Cu₃BaB₂ in P6/mmm was studied in GGA-PBEsol, where its V/N equals 13.0 A^3/atom. Within SOGGA, zinc diphosphide (ZnP₂) in I4₁22 is found to have a V/N of 17.7 A^3/atom. As measured, ZnP2 (P41212) has a volume of 19.99 Å³/atom (diffraction). Within GGA-PBEsol, monoclinic nickel tungstate ((100)-plane biaxial strain: +1.5%) (remark: not the ground state) is found to have a V/N of 10.5 A^3/atom. Measurements on unstrained NiWO4 (P2/c) find a volume of 10.65 Å³/atom (diffraction). Ni₃CuMo₂Ti₆ in I4mm was studied in HSEsol, where its V/N equals 13.9 A^3/atom. Sr2AgAl in Fm-3m was studied in r²SCAN-L, where its V/N equals 30.5 A^3/atom. NaK₃Cl₄ in Cmmm was studied in r²SCAN, where its V/N equals 28.9 A^3/atom. SnCdMgSeS₂ in Cm was studied in HSE, where its V/N equals 21.8 A^3/atom. Within MACE-MPA-0 (machine-learned potential), VTi₃C₂Ge₂ in P3m1 is found to have a V/N of 13.0 A^3/atom. Within HSE03, CoPt8 in I4/mmm (+0.75% biaxial strain in the (001) plane) is found to have a V/N of 15.0 A^3/atom. MnCo in Pmma (at 8 GPa) was studied in SOGGA, where its V/N equals 9.7 A^3/atom. Within r²SCAN+SOC, BiSnPd₄ in F4̄3m is found to have a V/N of 18.5 A^3/atom. chalcopyrite cadmium germanium phosphide was studied in HSE, where its V/N equals 22.5 A^3/atom. As measured, CdGeP2 (I-42d) has a volume of 22.15 Å³/atom (diffraction). Within r²SCAN+rVV10, trigonal Se in P3121 is found to have a V/N of 26.8 A^3/atom. When Se (P3121) is measured, the volume is 27.26 Å³/atom (diffraction). pyrite iron disulfide in Pa3̄ (external pressure of 5 GPa) was studied in LDA, where its V/N equals 12.1 A^3/atom. Measurements on FeS2 (Pa-3) at ambient pressure find a volume of 13.24 Å³/atom (diffraction). AlIn₂Sc₂N₅ in R3m (external pressure of 4 GPa) was studied in vdW-DF, where its V/N equals 11.7 A^3/atom. GaAuHf in F4̄3m ((001)-plane biaxial strain: +3%) was studied in TM, where its V/N equals 20.2 A^3/atom. Within TM, Y₃MgN in Pm3̄m is found to have a V/N of 22.9 A^3/atom. PdRuZr₄ in P4/mmm was studied in revTPSS, where its V/N equals 19.1 A^3/atom. Within r²SCAN+rVV10, TiVB4 in P6/mmm (1 + 1 superlattice) is found to have a V/N of 8.1 A^3/atom. Ga₂Tl₂Se₃Te in R3m was studied in PET-OMat-S+D3(BJ) (machine-learned potential), where its V/N equals 28.8 A^3/atom. Within SevenNet-l3i5 (machine-learned potential), KLi2Sb in Fm-3m is found to have a V/N of 24.1 A^3/atom. Within r²SCAN, CoMnLa₂Si₆ in Amm2 ((001)-plane biaxial strain: -1.5%) is found to have a V/N of 16.7 A^3/atom. Within HSE, Zn₄ScBa in Pmmm is found to have a V/N of 22.1 A^3/atom. tetragonal NbSrO₃ was studied in OFR2, where its V/N equals 13.0 A^3/atom. Experimentally, NbSrO3 (Pnma) has a volume of 13.07 Å³/atom (diffraction). Ga4Te5Se in Cm was studied in rVV10, where its V/N equals 31.5 A^3/atom. Nb₄C₂SiSn in P6̄m2 was studied in r²SCAN, where its V/N equals 14.9 A^3/atom. Within PET-OMat-S (machine-learned potential), Al₂Ga₂N₃P in P3m1 (external pressure of 5 GPa) is found to have a V/N of 12.7 A^3/atom. Within HSEsol, Ca3AlN3 in P4/mmm is found to have a V/N of 15.9 A^3/atom. Within GGA-PBEsol, SnWO₄ in Pnna ((100)-plane biaxial strain: +1.5%) is found to have a V/N of 13.9 A^3/atom. When unstrained SnWO4 (Pnna) is measured, the volume is 13.65 Å³/atom (diffraction). Within AM05, lanthanum dititanate (La₂Ti₂O₇) in C2/m is found to have a V/N of 16.4 A^3/atom. In experiments on La2Ti2O7 (P21), the volume is 12.65 Å³/atom (diffraction). zirconium trialuminide (ZrAl₃) in R3̄m was studied in GGA-PBEsol, where its V/N equals 16.9 A^3/atom. In the lab, ZrAl3 (I4/mmm) shows a volume of 17.28 Å³/atom (diffraction). Within SCAN, CuZn in P6̄m2 is found to have a V/N of 12.2 A^3/atom. As measured, CuZn (Pm-3m) has a volume of 12.77 Å³/atom (diffraction).